When Sr4Li3AgTe4F4 in I-42m, no. 121 (-1% uniaxial deformation along [110]) is calculated with CAM-B3LYP, the calculated electronic band gap is 6.13 eV.
When manganese boride (Mn2B) in I4/mcm, no. 140 is calculated with TASK, the average DOS within approximately ±0.2 eV of the Fermi level is 0.755 states/eV per atom.
When Ca2AlGaN2 in P4mm (on the lattice of Ca2InGaN2) is calculated with DFT-LDA (remark: doubtful: the k-mesh, or the interpolation on it, may be too coarse), the average DOS within approximately ±0.2 eV of the Fermi level is 0.142 states/eV per atom.
When HIrS2 in Pmn21, no. 31 is calculated with r²SCAN+D3(BJ) (remark: doubtful), the effective mass of electrons is 0.24 m₀.
We ran HISS+SOC on the La-Ir-Ag compound LaIrAg in Imma, no. 74 (at the lattice parameters of LaIrCu) and found that its calculated electronic band gap is 0.00 eV.
We ran HSE on AuGeSb in P213 (on the lattice of AuSnSb) and found that its calculated electronic band gap is 0.00 eV.
We ran GGA-PBEsol on the Fe-Co-Ni compound Fe3CoNi8 in Cmmm, no. 65 ((001) plane strained biaxially by +1.5%) and found that its average DOS within approximately ±0.4 eV of the Fermi level is 0.856 states/eV per atom, its electron spin polarization in an energy window around E_F is -59.02 %, its maximum spin magnetic moment on a single atom is 2.814 Bohr magnetons, its ΔE vs. the undeformed cell is 3.923 meV atom⁻¹ and its mean in-plane stress σ_∥ (positive = tensile) is 4.084 GPa.
When SnGe2C4Si in I-42m is calculated with HSE, the volume is 12.3 Å3/atom.
When strontium aluminum phosphide (SrAl2P2) in P63/mmc, no. 194 is calculated with GGA-PBEsol, the lowest zone-center optical phonon frequency (negative if imaginary) is 52.04 cm^-1, the threshold energy for strong absorption (10 per micrometer) is 1.801 eV, the optical reflectance for 589 nm light is 37.63 %, the n(589 nm) is 4.068, the absorption index k at 589 nm is 0.635 and the n(193 nm) is 1.014.
We ran DFT-LDA on CHBr3 in P63 (at 8 GPa) and found that its volume is 16.7 Å3/atom.
When RuAl3 in P63/mmc (+2% biaxial strain in the (11-20) plane) is calculated with GGA-PBEsol (remark: doubtful: the average over energy may be far from the value at the Fermi level itself, and can even change the other way), the average DOS within approximately ±0.2 eV of the Fermi level is 0.257 states/eV per atom.
When silver calcium aluminum telluride (AgCa2AlTe4) in I-42m, no. 121 is calculated with MS-PBEl (remark: doubtful: it includes the strain energy of another functional's geometry), the formation energy is -0.88 eV per atom.
When C10H24N2NiO6 in C2, no. 5 is calculated with r²SCAN+SOC, the magnetic moment is 0.05 μ_B/atom.
When ordered InP0.5As0.5 in P3m1, no. 156 is calculated with r²SCAN, the formation energy is -0.06 eV per atom.
When Ti2CrIr2NiGa2 in P-4m2, no. 115 is calculated with GGA-PBEsol, the volume is 13.4 Å3/atom.
We ran mBJ on Ca8Te3SeF8 in C2/m and found that its calculated smallest valence-to-conduction band gap at the same k-point is 2.821 eV.
When the Fe-Mn compound Fe2Mn5 in Immm, no. 71 is calculated with MACE-MPA-0 (machine-learned potential) (remark: without LO-TO splitting), the highest Γ-point phonon frequency is 211 cm^-1.
We ran rVV10 on SbBSe in R-3m, no. 166 ((0001) plane strained biaxially by +1.5%) and found that its average DOS within approximately ±0.2 eV of the Fermi level is 0.149 states/eV per atom, its ΔE vs. the undeformed cell is 4.295 meV atom⁻¹ and its mean in-plane stress σ_∥ (positive = tensile) is 2.217 GPa.
We ran GAM on barium niobium oxide (BaNb2O6) in Pmma, no. 51 and found that its median optical transition energy E_med is 5.512 eV.
We ran M11-L on the Y-Pt-Ag compound Y3PtAg2 in P4/mmm, no. 123 and found that its average DOS within approximately ±0.2 eV of the Fermi level is 0.778 states/eV per atom.
We ran r²SCAN on Hf3ScGe4Sb4 in P-1 and found that its calculated electronic band gap is 0.00 eV.
We ran r²SCAN on scandium copper sulfide (Sc2Cu2S5) in P42/m, no. 84 and found that its lowest zone-center optical phonon frequency (negative if imaginary) is -79.54 cm^-1.
We ran r²SCAN on Ba2SiO2S2 in P21/m (remark: doubtful) and found that its harmonic average of the effective mass of holes over crystal directions is 1.357 m₀.
When BaHfP2O8 in P-3m1, no. 164 is calculated with DD-RSH-CAM, the calculated smallest valence-to-conduction band gap at the same k-point is 8.615 eV and the median optical transition energy E_med is 15.91 eV.
We ran r²SCAN on orthorhombic In2W3O12 and found that its lattice parameter along the a axis is 13.42 Å, its unit-cell edge length b is 9.701 Å, its cell parameter along the c axis is 9.798 Å, its theoretical density is 5.066 g/cc and its average distance from each atom to its closest neighbor is 1.812 Å. In the lab, it shows a = 13.382, b = 9.614, c = 9.713 Å (diffraction, on the paper's own axes).
We ran rVV10 on Te4As3PO2 in Cm and found that its volume is 26.3 Å3/atom.
When Ca2Cu2ZnO2S2 in I4/mmm, no. 139 is calculated with GGA-PBEsol, the harmonic average of the effective mass of holes over crystal directions is 0.690 m₀, the Hill-averaged shear modulus G_H is 46.17 GPa, the E_VRH is 119.5 GPa, the second-order elastic constant C11 is 204.9 GPa and the second-order elastic constant C12 is 85.13 GPa.
When the Hf-In compound Hf5In3 in Cmmm, no. 65 is calculated with PET-OMAD-S (machine-learned potential), the lowest zone-center optical phonon frequency (negative if imaginary) is 65.24 cm^-1.
We ran r²SCAN on CdAu2Ga in P63/mmc and found that its volume is 18.8 Å3/atom.
When Cs3RbPd2H4 in Amm2 is calculated with vdW-DF3-opt1, the formation energy is -0.31 eV per atom.
When CaAuZn2Ge in I4mm is calculated with PET-OMat-S (machine-learned potential), the formation energy is -0.47 eV per atom.
We ran GGA-PBEsol on the Mn-Pt-Co-Ni compound MnPt4CoNi3 in Imm2, no. 44 ((001) plane strained biaxially by +1%) and found that its volume is 13.0 Å3/atom.